DFT results

Formula & Symmetry & Case & Theory & Remark & Result & experimental value \\
\hline
initially bare wurtzite ZnO(10-10), after adsorbing 3.0 HBr per nm² & - & removal of one surface atom as H2O(g), 1.34 nm² cell & r2SCAN+rVV10 & not checked against measurements; an upper bound & E_removal (easiest site found, any ligands from the surface) 3.34 eV & - \\
β-Si₃N₄(0001) slab carrying 6.0 OH and 6.0 NH surface groups per nm² & - & tetrakis(dimethylamido)hafnium adsorbed on a full inhibitor layer of (dimethylamino)trimethylsilane (bound by SiMe3(NMe2) + H* → SiC3H9* + C2H7N; 2.0 per nm²), less one molecule per cell,, A = 1.50 nm² per cell & transition-state theory on r2SCAN+rVV10 & not checked against measurements; the slab has a lower form; with estimated vibrations & Arrhenius activation energy for molecular desorption (250 °C) 1.32 eV; log10 A (s⁻¹), molecular desorption, 250 °C 19.8; log10 of the rate coefficient for molecular desorption in s⁻¹ at 150 °C 4.1; log10 of the rate coefficient for molecular desorption in s⁻¹ at 250 °C 7.1; log10 of the rate coefficient for molecular desorption in s⁻¹ at 350 °C 9.2 & - \\
SiO₂/4H-SiC stack with (0001) and (000-1) interfaces (model 2) & - & O atom (bonded to 1 C at 1.46 Å and 1 Si at 1.63 Å with an angle of 128°; 0.7 Å into the amorphous SiO2 from the interface at the C face (000-1) of 4H-SiC) in a stack & PBEsol ΔSCF on HSE06 geometries & atoms' shifts narrowly missed their lab check; one small model of the interface & ΔBE(O 1s) vs. the amorphous SiO₂ interior mean -0.35 eV; O 1s BE shift due to initial-state effects, relative to the average BE inside the a-SiO₂ layer 0.64 eV; O 1s binding-energy shift due to final-state effects (reference: average line inside the amorphous SiO₂ film) -0.99 eV & - \\
quartz (SiO₂) & P3₂21 & interstitial carbon (Cᵢ), charge -1, spin 1/2, about C1 symmetry, nucleus: C with 1 O at 1.33 Å and 2 Si at 1.81 Å, part of the defect and with the most spin & HSE06 & - & smallest-magnitude principal value of the ¹³C hyperfine tensor -16.0 MHz; middle principal component of the carbon-13 HFC tensor (ordered by magnitude) -16.2 MHz; largest-magnitude principal value of the ¹³C hyperfine tensor 151 MHz; core-polarization correction to the ¹³C Fermi-contact hyperfine coupling -63.4 MHz & - \\
Cu₄KSe₃ & P4/mmm & geometry optimized at the r²SCAN level & PBEsol & - & product of bulk resistivity and electron mean free path for current along a, with constant mean free path 23.6 ×10⁻¹⁶ Ω m²; ρ₀λ product along c (constant mean free path approximation) 121 ×10⁻¹⁶ Ω m²; resistivity × mean free path (constant MFP, based on direction-averaged conductivity) 32.3 ×10⁻¹⁶ Ω m² & - \\
reaction of Al(N(CH₃)₂)2* with CuI* to form Al(N(CH₃)₂)2I* and Cu* on aluminum-terminated θ-CuAl₂(001) & - & - & RPBE//rev-vdW-DF2 & - & Ea relative to separately adsorbed reactants 0.68 eV & - \\
amorphous In-Zn oxide (In:Zn = 1:3) & - & O atom (bonded to 4 Zn; 2.54 Å from the defect) at an O vacancy holding one H (charge -1; as H on metal; the missing O was bonded to 4 Zn; nearest metals Zn at 1.3 Å, Zn at 1.7 Å, Zn at 1.7 Å, Zn at 2.8 Å and In at 3.3 Å) & HSE06 on r2SCAN geometries & such values missed their lab check; a learned potential made the glass; it may ionize in a larger cell; metals trap two of the electrons, and in HSE06 such forms are almost never as stable as charge +1; includes a lasting rearrangement of the glass & ¹⁷O C_Q -1.73 MHz & - \\
PtF₄ & Fdd2 & - & r2SCAN+rVV10//rev-vdW-DF2 & not checked against measurements; has imaginary modes & formation energy -1.46 eV/atom & formation enthalpy = -681.2 kJ/mol, or -1.412 eV per atom (at 298 K, by solution calorimetry) \\
Pt(111) with 8.4 F/nm² on the terrace & - & etch step *PtF5 + *F → PtF6(g) (the Pt is an adatom, and takes F from the terrace), surface area of 1.07 nm² per cell & rev-vdW-DF2//r2SCAN+rVV10 & not checked against measurements; its electronic state is in doubt; the initial surface has a lower form; the open-shell product is less sure & ΔE to the separated products 2.03 eV & - \\
gas-phase reaction NbF5(OH2) → NbF5 + H2O & - & - & ωB97M-V//PBE0-D3(BJ) & not checked against measurements & bond dissociation enthalpy at 298 K 79.6 kJ mol⁻¹; reaction Gibbs energy, ΔrG, at T = 298 K and p = 1 bar 41 kJ mol⁻¹; reaction Gibbs energy, ΔrG, at T = 500 K and p = 1 bar 16 kJ mol⁻¹; reaction Gibbs energy, ΔrG, at T = 700 K and p = 1 bar -8 kJ mol⁻¹ & - \\
hydroxylated bixbyite In2O3(111), with 3.4 bridging OH per nm² & - & surface In atom (bonded to 5 O; 1.5 Å below the adsorbate-free surface's top heavy atom) beside the adsorbed product of the step O-H* + Hf(NEtMe)4 → O-Hf(NEtMe)3* + HNEtMe, coverage 0.56 per nm² & r2SCAN ΔSCF on r2SCAN+rVV10 geometries & its lab check passed, but had no case like this; the product may have lower forms; less sure, as electrons probably drifted into a level that the hole pulls down & indium 3d5/2 core-electron binding energy shift (ΔCEBE) from the same level in the substrate 0.39 eV; In 3d5/2 final-state shift vs. the substrate line 0.01 eV & - \\
SiH₂I(a) → SiH₂(a) + I(a) on the Si-terminated (112) face of the tetragonal polymorph of MoSi₂ & - & - & harmonic transition-state theory on RPBE//rev-vdW-DF2 & - & log10 k_fwd (s⁻¹) at 200 °C 8.1; log10 k_fwd (s⁻¹) at 300 °C 8.8; log10 k_fwd (s⁻¹) at 400 °C 9.3; log10 of the reverse reaction rate per site in s⁻¹ at unit coverages and 300 °C 5.4 & - \\
fluorinated α-Al₂O₃(0001) with 15.3×10¹⁴ F/cm² & - & ligand transfer F* + HCl → Cl* + HF, which hands Cl to a top Al atom (originally bonded to 3 O and 3 F), surface area of 1.37 nm² per cell & transition-state theory on ωB97M-V//r2SCAN+rVV10 & r2SCAN+rVV10 missed its lab check on barriers; a lower path may exist & log10 of the rate per vacant site in s⁻¹ for barrier crossing from the gas phase, 1 Torr and 150 °C -36.8; log10 of the rate per vacant site in s⁻¹ for barrier crossing from the gas phase, 1 Torr and 250 °C -29.2; log10 of the rate per vacant site in s⁻¹ for barrier crossing from the gas phase, 1 Torr and 350 °C -24.1; log10 of the surface reaction rate constant in s⁻¹ at 150 °C, from the adsorbed state -29.4 & - \\
amorphous InGaZnO₄ & - & O atom (of a hydroxyl; neighbours Ga at 1.96 Å (which has 5 O), Zn at 2.12 Å (4 O), In at 2.40 Å (5 O); H at 0.996 Å; 1.0 Å from the defect) at interstitial H (charge +1; as a hydroxyl; nearest metals Ga at 2.5 Å, Zn at 2.6 Å, Zn at 2.7 Å, In at 2.7 Å and Zn at 3.1 Å) & r2SCAN with a full core hole & such values missed their lab check; a learned potential made the glass & shift in the O K-edge absorption threshold with respect to the same atom without the defect 2.14 eV; O K-edge absorption centroid shift relative to the same atom without the defect 0.74 eV & - \\
substitutional F on the O site in amorphous In-Ga-O (In:Ga = 3:1) & - & at an O position whose bonds measured 1.89 and 1.98 Å to Ga and 2.15 and 2.45 Å to In before the defect was created & HISS & a learned potential made the glass; not checked against measurements; one site in one model & reaction energy ΔE for V_O (charge 0) + ½F₂ → filled site (charge +1) with EF at the conduction band minimum (negative if favourable) -5.14 eV; reaction energy ΔE for V_O (charge +2) + ½F₂ → filled site (charge +1) with EF at the conduction band minimum (negative if favourable) -4.14 eV & - \\
addition reaction MoOCl₄ + SiH₄ → MoH(SiH₃O)Cl₄ in the gas phase & - & - & PW6B95-D3(BJ) on a saddle from the learned potential OrbMol-v2 & not checked against measurements; DFT didn't confirm this saddle & Eel(TS) − ΣE_el(isolated reactants) for the singlet path 106.5 kJ mol⁻¹ & - \\
bare (100) face of TiN & - & reaction Mo(MeCp)(CO)2(NO) → O* + C8H7MoNO2* (Mo(MeCp)(CO)2(NO) = dicarbonyl(methylcyclopentadienyl)(nitrosyl)molybdenum) at a full inhibitor layer of acetic acid (bound by AcOH → C2H3O2* + ½ H2; 5.6 per nm²), less one molecule per cell,, 1.78 nm² slab cell, gas phase at 10 Pa & transition-state theory on rev-vdW-DF2//r2SCAN+rVV10 & not checked against measurements; its electronic state is in doubt; with estimated vibrations & log₁₀ of the net reaction rate per surface site (s⁻¹) at 150 °C, side reactions ignored 0.6; log₁₀ of the net reaction rate per surface site (s⁻¹) at 250 °C, side reactions ignored -0.2; log₁₀ of the net reaction rate per surface site (s⁻¹) at 350 °C, side reactions ignored -1.0 & - \\
otherwise H-terminated 4H-SiC(0001) & - & reaction H(g) + NH2* → NH* + H2(g) (abstraction by a radical) at a surface Si atom, neighbouring Si site occupied by H, cell area 0.98 nm² & rev-vdW-DF2//r2SCAN+rVV10 & not checked against measurements & E(separated products) − E(separated reactants) 0.25 eV & - \\
wurtzite GaN & - & fluorine-vacancy pair (Fᵢ–V_Ga), charge -2, atom: N with 1 F at 1.47 Å and 3 Ga at 1.95 to 1.96 Å, 1.5 Å from the defect & HSE06 ΔSCF on r2SCAN geometries & such values missed their lab check & N 1s XPS chemical shift relative to the defect-free host 1.59 eV & - \\
the gas-phase dissociative electron attachment e⁻ + La(SH)2 → La(SH) + SH⁻ & - & - & PBE0-D3(BJ)//ωB97X-D3(BJ) & not checked against measurements & thermodynamic energy threshold E_thr at 0 K 1.60 eV & - \\
the reaction CH3C(O)NCH2* + O* → CH3C(O)NCH* + OH* on Ru(0001) & - & - & rev-vdW-DF2 & this method missed its lab check & Ea relative to separately adsorbed reactants 1.63 eV & - \\
monoclinic HfO₂ & P2₁/c & cobalt substituting for hafnium (Co_Hf), total spin moment of 5 μB in the 0 charge state and 4 μB in the -1 charge state & HSE06 & the same atoms are lower as another defect; such values missed their lab check & effective phonon energy ħΩ in charge state 0, along the 0/-1 configuration coordinate 27 meV; Franck–Condon shift dFC in charge state -1, from the geometry of charge state 0 1.29 eV; Huang–Rhys factor on the q = -1 potential energy surface, starting from the q = 0 structure 38; effective phonon energy ħΩ in charge state -1, along the 0/-1 configuration coordinate 30 meV; emission FWHM at 0 K for electron capture in charge state 0 0.53 eV & - \\
Sc-Nb co-doped m-HfO₂ (P21/c), 12.5 cat% Sc and 12.5 cat% Nb & - & σ = 0, single SQS configuration, Hf₂₄Sc₄Nb₄O₆₄ & r2SCAN+rVV10 & - & effective coordination number of Sc 6.4; average length of bonds to Sc 2.137 Å; effective coordination number of Hf 6.7; average length of bonds to Hf 2.122 Å; effective coordination number of Nb 6.5; average length of bonds to Nb 2.039 Å & - \\
gas-phase oxidative addition Ru(acac)2(CO) + SiH4 → RuH(SiH3)(acac)2(CO) & - & acac: acetylacetonate & r2SCAN-D4//ωB97X-D3(BJ) & the same calculation in ωB97M-V missed its lab check on transition metals' reaction enthalpies; a species has a lower, rearranged form & reaction enthalpy ΔHr (298 K) -21.9 kJ mol⁻¹ & - \\